Computed values

Crystal & Symmetry & System & Functional & Remark & Total magnetic moment per atom [μ_B/atom] & experimental value \\
\hline
Bi2FeSe4 & - & 2D sheet, +6% biaxial strain in its plane & DFT-LDA & - & 0.56 & - \\
AlVO3 & Pnma, no. 62 & - & PBE+U & - & 0.40 & - \\
Ni2Cr3NaO8 & Cm, no. 8 & - & r2SCAN meta-GGA & - & 0.50 & - \\
NiCo2Ru3 & P-3m1, no. 164 & - & DFT (PBE) & doubtful & 0.60 & - \\
Ni2PtFe & R-3m, no. 166 & -0.5% uniaxial strain along [0001] & DFT (PBEsol) & - & 1.06 & - \\
AlCo2Mo & Fm-3m, no. 225 & - & DFT (PBEsol) & - & 0.56 & - \\
Ni3Pt2Fe5 & P4/mmm, no. 123 & -1% biaxial strain in the (001) plane & DFT (PBEsol) & - & 1.58 & - \\
CuGe2SnO5 & P3m1 & +1% biaxial strain in the (0001) plane & rev-vdW-DF2 & - & 0.03 & - \\
Co4Ag5Sn3 & P3m1 & - & DFT (PBEsol) & - & 0.35 & - \\
Fe3Pt2Ni7 & Pmmm & on the lattice of Fe3Co2Ni7 & DFT (PBE) & - & 1.13 & - \\
CaHfFe4 & P-6m2 & spins ferromagnetic & DFT (PBEsol) & - & 0.90 & - \\
Fe4Mn & I4/mmm, no. 139 & - & DFT (PBEsol) & doubtful & 1.35 & - \\
rokühnite (H4FeO2Cl2) & - & +1.5% biaxial strain in the (010) plane & DFT (PBEsol) & - & 0.44 & unstrained H4FeO2Cl2 (C2/m): saturation moment per atom 0.4722 μB (in a saturating field, 4 K, static-field magnetization) \\
Sn2NiBa2O7 & P1, no. 1 & - & r2SCAN meta-GGA & - & 0.17 & - \\
magnesiochromite (Cr2MgO4) & - & -2.4% uniaxial strain along [111] & BLYP & not the ground state & 0.86 & - \\
NbRuBa2O6 & P4/mmm, no. 123 & +1.5% biaxial strain in the (110) plane & DFT-LDA & - & 0.06 & - \\